## Zr3GeTe3 (I4_132, no. 214)
r2SCAN+rVV10 results
net spin moment: 0.00 μB per atom

## ZrOsSi (Pnma, no. 62)
DFT (r2SCAN) results
γ (most stable face and termination): 2.14 J/m^2

## SrMgF4 (Cmc2_1, no. 36)
r2SCAN+rVV10 results
cell volume per atom: 13.0 A^3/atom
experiment: SrMgF4 (P21): volume 13.31 Å³/atom (298 K, diffraction)

## Ba8SrAg6 (R-3, no. 148)
DFT (r2SCAN) results
formation energy: -0.22 eV atom⁻¹

## GeV3O9(010) surface (Cc, no. 9)
r2SCAN+U results
remark: with the H2O split
adsorption energy for H2O bound to a cationic metal or metalloid centre: -2.03 eV
relative energy of adsorption ΔEad(H2O) − ΔEad(NH3) at a surface metal or metalloid ion: 0.14 eV

## Fe3Ni6Zn(101) surface (P2_1/m, no. 11)
DFT (r2SCAN) results
γ_surf: 2.35 J/m^2

## Ca3Ta2O8 (I4_1/a, no. 88), interstitial Ga
r2SCAN, against HSE06's band edges results
ionisation energy of the defect's deepest level with respect to the closer band edge: 2.41 eV

## Zn15Hf16RuO48 (P1, no. 1)
DFT (r2SCAN) results
formation energy: -2.83 eV atom⁻¹

## Sc4TaN5 (Immm, no. 71)
DFT (r2SCAN) results
computed band gap: 0.00 eV

## La2ZrO5 (Pnma, no. 62)
hybrid DFT (HSE06) results
computed band gap: 5.58 eV

## CuGe12Si16P3(031) surface (P1, no. 1)
DFT (r2SCAN) results
remark: may be polar
γ_surf: 1.21 J/m^2

## Cu7Si2 (P-3m1)
DFT (r2SCAN) results
cell volume per atom: 11.7 A^3/atom

## FeNi9Ga2 (P4/mmm, no. 123)
DFT (r2SCAN) results
bulk modulus K: 205 GPa

## Sn5Ta3O12F (P6_3/m, no. 176)
DFT (r2SCAN) results
theoretical density: 6.15 g/cc
E_hull (compound itself excluded from the hull): 267 meV/atom
cohesive energy Ec: 5.65 eV atom⁻¹

## YMgGa (P-62m, no. 189)
DFT (r2SCAN) results
bulk modulus K: 64 GPa

## ordered AlAs0.5P0.5 (P-4m2, no. 115), interstitial Kr
r2SCAN, against HSE06's band edges results
donor ionization energy: 0.78 eV
ionisation energy of the defect's deepest level with respect to the closer band edge: 0.95 eV

## perovskite LaScO3
r2SCAN+rVV10 results
theoretical density: 5.83 g/cc
E_hull (compound itself excluded from the hull): -72 meV/atom
cohesive energy Ec: 7.30 eV atom⁻¹
experiment: density 5.786 g/cm³ (perovskite, from unit-cell volume)

## zinc-blende ZnS
DFT (r2SCAN) results
remark: no self-trapped carrier was found
self-trapping energy EST of a hole: 0.00 eV

## CaSiF6 (R-3, no. 148)
DFT (r2SCAN) results
computed band gap: 8.74 eV

## Zr3PbC (Cmcm), (130) surface
r2SCAN+rVV10 results
work function φ: 3.83 eV

## MgGa2SiN4 (Pmn21), (120) surface
DFT (r2SCAN) results
γ_surf: 1.94 J/m^2

## BiCu2O4(211) surface (I4_1/a, no. 88)
DFT (r2SCAN) results
γ_surf: 0.80 J/m^2

## Ba3Hf2O7 (I4/mmm)
an optimally tuned hybrid with spin-orbit coupling results
computed band gap: 5.86 eV

## Ba2Mg15Al2 (C2/m, no. 12)
r2SCAN+rVV10 results
theoretical density: 2.42 g/cc
E_hull (compound itself excluded from the hull): -2 meV/atom
cohesive energy Ec: 2.16 eV atom⁻¹
electronic DOS g(EF): 0.42 per eV per atom